First-principles data

Lu2GaAlO6 (space group C2/m) by DFT (LDA) -> hole mass (harmonic mean over directions) 2.124 m_e
ZrCd2 (space group Fd-3m), on the lattice of ZrZn2 by PET-OMat-S (machine-learned potential) -> longitudinal speed of sound in a polycrystal 6.054 km/s, transverse speed of sound in a polycrystal 3.053 km/s, elastic Debye temperature 396.7 K
CoPt2NiSi4 (space group Pm), +1.5% biaxial strain in the (001) plane by DFT (PBEsol) -> calculated band gap 0.00 eV
MgSnN2 (space group P3m1) by PET-OMAD-S (machine-learned potential) (remark: without LO-TO splitting) -> top optical phonon 657 cm-1
Y3Sc4GaN8 (space group Pmmm), -1% uniaxial strain along [100] by DFT (r2SCAN) -> energy relative to the unstrained cell 1.352 meV/atom, uniaxial stress, positive in tension -3.446 GPa
MgSnO2 (space group P4/nmm) by mBJ -> calculated smallest direct gap 2.779 eV
Re3MoO12 (space group P4/mmm) by PET-MAD-S 1.6 (machine-learned potential) (remark: without LO-TO splitting) -> top optical phonon 1049 cm-1
YTaO4 (yttrium orthotantalate) (space group P-4m2), at 1.5 GPa by DFT (PBEsol) -> hole mass (harmonic mean over directions) 1.367 m_e
VNbO4 (space group Imm2) by DFT (PBEsol) -> volume 17.6 Å³/atom
InGaAl2Se6 (space group R3) by MACE-MPA-0+D3(BJ) (machine-learned potential) -> elastic constant C44 19.69 GPa, Poisson's ratio (Hill average) 0.347, longitudinal speed of sound in a polycrystal 4.408 km/s, transverse speed of sound in a polycrystal 2.131 km/s, elastic Debye temperature 256.1 K
Ga7CCl12 (space group R-3) by PBE+D3(BJ) (remark: doubtful: it includes the strain energy of another functional's geometry) -> energy of formation -0.77 eV/atom
Sc2Ge2Te5 (space group P-3m1), +2.4% biaxial strain in the (0001) plane, other dimensions held by hybrid DFT (HSE06) -> calculated band gap 1.13 eV
Fe4CoMnNi2 (space group P4/mmm) by DFT (PBE) -> energy of formation 0.07 eV/atom
CuI, sheet, -1.5% uniaxial strain in its plane, at right angles to a shortest lattice vector by GFN1-xTB (tight binding) -> energy relative to the unstrained cell 0.863 meV/atom, uniaxial stress, positive in tension -0.381 N/m
HgMnSSe (space group R3m) by DFT (PBEsol) -> energy of formation -0.38 eV/atom
CoNiGeSi (space group Pm) by DFT (PBEsol) -> density of states within about 0.2 eV of the Fermi level 0.379 states/eV per atom
ordered Ge1.5Si1.5N4 (space group C2), +1.2% biaxial strain in the (010) plane by SevenNet-l3i5 (machine-learned potential) -> volume 10.8 Å³/atom
RhPtAl2 (space group P4/mmm), -2.25% biaxial strain in the (001) plane by DFT (PBEsol) -> lattice constant a 3.020 Å, lattice constant c 6.008 Å, density 10.66 g/cm³, mean distance to the nearest neighbour 2.599 Å, shortest distance from Pt to its first shell of neighbours 2.636 Å, longest distance from Pt to its first shell of neighbours 3.020 Å
LiInO2 (lithium indate) (space group I41/amd), at 10 GPa by PBEsol+D3(BJ) -> volume 10.0 Å³/atom
CuCl2 (copper dichloride) (space group R-3m) by PBE+D4 -> volume 19.7 Å³/atom; vs experiment: CuCl2 (C2/m): volume = 21.92 Å³/atom (diffraction)
WMoS2Se2, atomically thin sheet, +3.2% uniaxial strain along a shortest lattice vector by rev-vdW-DF2 -> electron affinity 4.24 eV
LiPdGa2 (space group Fm-3m), +2.4% biaxial strain in the (001) plane by DFT (r2SCAN) -> volume 14.4 Å³/atom; vs experiment: unstrained LiPdGa2 (Fm-3m): volume = 13.87 Å³/atom (diffraction)
NaYVO4 (space group I4mm) by DFT (PBE) -> net moment 0.12 μB/atom
Mn2ZrTiO6 (space group R3), +1.5% biaxial strain in the (0001) plane, other dimensions held by rigid-ion Morse (force field) -> energy relative to the unstrained cell 6.423 meV/atom, mean in-plane stress, positive in tension 5.584 GPa